Simulation summary

[r²SCAN+rVV10] Mo (110) deposited on BeO (101̄0) (remark: this method failed a lab check: a work of adhesion's change between two substrates): work of separation = 1.13 J/m², work of adhesion (at most twice the metal's surface energy) = 1.13 J/m², contact angle = 132 degrees
[r²SCAN+rVV10] SrAl₄O₇ (100)/MnO₂ (100) interface: work of separation = 0.873 J/m², shortest distance across = 1.89 Å, interface dipole = -3.84 eV
[r²SCAN] amorphous ZrO₂ with a Ru₃Ag metal gate (remark: a learned potential made the glass): work function of the parted electrode = 4.18 eV, unrelaxed work of separation = 1.11 J/m²
[r²SCAN+rVV10] Ti₅Si₃ (101̄0)/Al (100) interface, lattice match 3: work of separation = 3.47 J/m², shortest distance across = 2.42 Å, contact potential = -0.636 eV
[r²SCAN+rVV10 with HSE06 band edges] TiN (100)/CdAs₂ (110) interface (remark: this method failed a lab check: a barrier's change between two metals on one substrate): electron barrier = 0.115 eV, hole barrier = 0.795 eV
[r²SCAN+rVV10 with HSE06 band edges] P21/m HfSe3(10-1) on R-3c InF3(10-14): valence offset (film less substrate) = 5.30 eV, conduction offset (film less substrate) = -0.307 eV
[r²SCAN+rVV10] bilayer GaSe (group 194): normal stiffness = 43.1 GPa/nm, shear stiffness = 11.3 GPa/nm, gap between the layers' outermost nuclei = 3.32 Å
[r²SCAN+rVV10 with HSE06 band edges] HoAs (100)/BaO (100) interface, lattice match 2 (remark: this method failed a lab check: a barrier's change between two metals on one substrate; 4f levels left out): electron barrier = 1.14 eV, hole barrier = 2.09 eV
[r²SCAN+rVV10] InI (010)/Ge (111) interface: work of separation = 0.691 J/m², shortest distance across = 2.72 Å, interface dipole = -0.948 eV
[r²SCAN+rVV10] MgIn₂S₄ (100)/SrBi₂Ta₂O₉ (100) interface: shortest distance across = 1.93 Å, interface dipole = 0.512 eV
[HSE06+SOC] InAs–HgCdSe (Hg fraction 0.375) heterointerface, (110) orientation, at the in-plane lattice constant of InAs: hole barrier from the first layer into the second = 0.447 eV, calculated first layer's gap = 0.300 eV, calculated second layer's gap = 0.700 eV
[r²SCAN+rVV10 with HSE06 band edges] AlInN₂ (010) [wurtzite (10-10)]/RbBr (100) heterojunction: valence offset (film less substrate) = 1.75 eV, conduction offset (film less substrate) = -1.09 eV
[r²SCAN+rVV10] TmAu (110)/Ge (110) interface (remark: this method failed a lab check: work of separation): work of separation = 2.26 J/m²
[r²SCAN] amorphous ZrO₂ with a CrTa metal gate (remark: a learned potential made the glass; this method failed a lab check: effective work function on HfO₂): effective work function = 3.97 eV
[r²SCAN+rVV10] Fd-3m PrMg2(111) on Pn-3m Cu2O(111) (remark: this method failed a lab check: work of separation): work of separation = 2.69 J/m²
[r²SCAN+rVV10 with HSE06 band edges] YGe₃ (001)/InSe (0001) (P6₃/mmc) interface (remark: this method failed a lab check: a barrier's change between two metals on one substrate): electron barrier = -0.243 eV, hole barrier = 1.37 eV
[r²SCAN+rVV10 with HSE06 band edges] SrTiO₃ (100)/AlAs (100) heterojunction, lattice match 2: valence offset (film less substrate) = -2.86 eV, conduction offset (film less substrate) = -1.50 eV
[r²SCAN+rVV10] Fm-3m Co2FeGa(111) on Fm-3m PtSn2(111): work of separation = 2.77 J/m², shortest distance across = 2.49 Å, contact potential = -0.191 eV
[r²SCAN] calcium gallium arsenide (Ca₅Ga₂As₆) (space group Pbam): volume = 23.9 Å³ per atom; vs experiment: volume = 23.90 Å³/atom (diffraction)
[r²SCAN+rVV10] FeSn (0001)/AlSb (111)B interface (remark: this method failed a lab check: work of separation): work of separation = 1.68 J/m²
[r²SCAN+rVV10] MgMoN₂ (101̄2)/ZnAl₂Te₄ (100) interface: work of separation = 1.07 J/m², shortest distance across = 1.84 Å, interface dipole = -0.925 eV
[a dielectric-dependent hybrid+SOC] BaSn0.5Ti0.5O3/KTaO3 on GdScO3(001) (remark: this method failed a lab check: barrier for electrons): electron barrier from the first layer into the second = -1.24 eV
[r²SCAN+rVV10] Rh(001) on LaScO3(100) (orthorhombic perovskite structure): spacing = 1.59 Å
[r²SCAN+rVV10] Ti (101̄0)/Sb (011̄5) interface, lattice match 3: work of separation = 2.55 J/m², shortest distance across = 2.61 Å, contact potential = -0.228 eV